Calculated properties

rhombohedral ordered W0.5Mo0.5Se2 (R3m), neutral vacancy on the selenium sublattice (VSe) (site 3 of 4), 24-atom cell by GFN1-xTB (tight binding) (remark: doubtful: it relaxed to a cell whose proportions differ from the given one's by over 8%) => calculated widest gap near the Fermi level 0.277 eV, calculated gap between filled and empty levels 0.277 eV; vs experimental value: W0.5Mo0.5Se2 (monolayer, P63/mmc): optical gap 1.63 eV (monolayer, 12 K, photoluminescence)
triclinic In7PAs4Sb2 (P1), neutral arsenic-on-indium antisite defect (AsIn) (site 4 of 7), 28-atom cell by PBE0 => calculated widest gap near the Fermi level 0.647 eV, calculated gap between filled and empty levels 0.647 eV
MgZnIn4O8 (R3m), Cd substituting for In (4-fold site), 12.5% Cd by DFT-LDA => calculated widest gap near the Fermi level 1.260 eV, calculated gap between filled and empty levels 0.000 eV
monoclinic MgO8Cl2 (P21/c), fluorine at the oxygen position (FO) (site 4 of 4), 1 in 32 by HSE06 hybrid DFT => calculated widest gap near the Fermi level 4.691 eV, calculated gap between filled and empty levels 2.588 eV, net spin moment of the cell 1 μB, largest spin moment on one atom 0.227 μB
orthorhombic ordered InP0.75As0.25 (Pmm2) by HSE06 hybrid DFT => calculated widest gap near the Fermi level 1.062 eV, calculated gap between filled and empty levels 1.062 eV
Ge2SnF8, two-dimensional crystal by r2SCAN meta-GGA => calculated widest gap near the Fermi level 4.131 eV, calculated gap between filled and empty levels 4.131 eV
triclinic Cd5Zn2STe6 (P1), neutral native sulfur interstitial (S_i), 28-atom cell by HSE06 hybrid DFT => calculated widest gap near the Fermi level 1.405 eV, calculated gap between filled and empty levels 1.405 eV
MgAl2O4 (Cmcm), P substituting for Mg, 10% P by HSE06 hybrid DFT => calculated widest gap near the Fermi level 2.800 eV, calculated gap between filled and empty levels 2.800 eV, net spin moment of the cell 1 μB, largest spin moment on one atom 0.267 μB
LiNbO3-type zinc metatitanate, manganese at the zinc position (MnZn), 25% Mn by DSH => calculated widest gap near the Fermi level 4.405 eV, calculated gap between filled and empty levels 4.405 eV, net spin moment of the cell 5 μB, largest spin moment on one atom 4.626 μB; vs experimental value: undoped ZnTiO3 (R-3): band gap 3.1 eV
rhombohedral Na2AgTlF6 (R3), neutral thallium-on-silver antisite defect (TlAg), 40-atom cell by DFT-LDA => calculated widest gap near the Fermi level 1.537 eV, calculated gap between filled and empty levels 1.537 eV
Sr2CaO3 (Fddd), Sb substituting for Ca, 1 in 4 by BLYP => calculated widest gap near the Fermi level 2.857 eV, calculated gap between filled and empty levels 0.000 eV
triclinic ordered Bi2S0.5Te2.5 (P1), antimony at the tellurium position (SbTe) (site 5 of 5), 1 in 15 by r2SCAN+D3(BJ)-ATM => calculated widest gap near the Fermi level 0.388 eV, calculated gap between filled and empty levels 0.000 eV